First-principles data

According to DFT (r2SCAN), cobalt gallium germanide (Co₂Ga₂Ge) (P3̄m1) has a V/N of 13.3 Å³ per atom. According to DFT (r2SCAN), SrNi3B3 (P-1) has a V/N of 13.0 Å³ per atom. At the DFT (r2SCAN) level, YZrSbO6 (P21/c) (no spin) shows a V/N of 12.5 Å³ per atom. According to DFT (r2SCAN), calcium copper telluride (Ca₂Cu₂Te₃) (R3̄m) has a V/N of 26.2 Å³ per atom. At the DFT (r2SCAN) level, Sc₂RhIr₁₁Sn₂B₂ (P4mm) shows a V/N of 14.4 Å³ per atom. At the r2SCAN+rVV10 level, titanium cobalt zinc antimonide (TiCoZnSb₂) (Cm) shows a V/N of 20.0 Å³ per atom. According to DFT (r2SCAN), MnCo₂Al₄ intermetallic (R3̄m) has a V/N of 13.2 Å³ per atom. According to DFT (r2SCAN), MnFe (Pmmn) has a V/N of 12.6 Å³ per atom. At the hybrid DFT (HSE06) level, Ni₂O(SO₄) (I4₁/amd) shows a V/N of 10.9 Å³ per atom. At the DFT (r2SCAN) level, SrPtAs₂O₅ (Pnma) shows a V/N of 17.4 Å³ per atom. At the DFT (r2SCAN) level, Mg7Mn5V4O16 (P-4m2) shows a V/N of 9.9 Å³ per atom. At the DFT (r2SCAN) level, titanium tantalum vanadium nitride (Ti₂TaVN₆) (R3) shows a V/N of 10.6 Å³ per atom. At the DFT (r2SCAN) level, lanthanum nickel arsenide (La₅Ni₂As) (P2₁/c) shows a V/N of 27.2 Å³ per atom. According to r2SCAN+rVV10, GeSb4Se4 (P-3m1) has a V/N of 27.6 Å³ per atom. At the DFT (r2SCAN) level, indium molybdenum oxide (In₂MoO₆) (P6₃/mcm) shows a V/N of 11.9 Å³ per atom. When FeSiO3 (Pbca) is measured, the volume is 10.94 Å³/atom (diffraction). At the r2SCAN+U level, C2/c ferrous metasilicate clinopyroxene shows a V/N of 11.2 Å³ per atom. At the DFT (r2SCAN) level, Ta2NbO8 (P-1) shows a V/N of 12.2 Å³ per atom. According to hybrid DFT (HSE06), cadmium beryllium telluride (Cd₃BeTe₄) (I4̄2m) has a V/N of 31.6 Å³ per atom. According to r2SCAN+rVV10, Pb2InGaTe5 (Pna21) has a V/N of 35.0 Å³ per atom. According to r2SCAN+rVV10, bismuth palladium hafnium selenide (Bi₂PdHfSe₆) (C2/m) has a V/N of 27.2 Å³ per atom. According to DFT (r2SCAN), Mg₃TiPd₄SbTe₃ (P4̄3m) has a V/N of 21.1 Å³ per atom. At the DFT (r2SCAN) level, lanthanum ruthenium boride (LaRuB) (P2₁/c) shows a V/N of 19.0 Å³ per atom. According to DFT (r2SCAN), copper selenide (Cu₂Se₃) (Fdd2) has a V/N of 21.2 Å³ per atom. At the r2SCAN+rVV10 level, BNO₄ (Cc) shows a V/N of 11.6 Å³ per atom.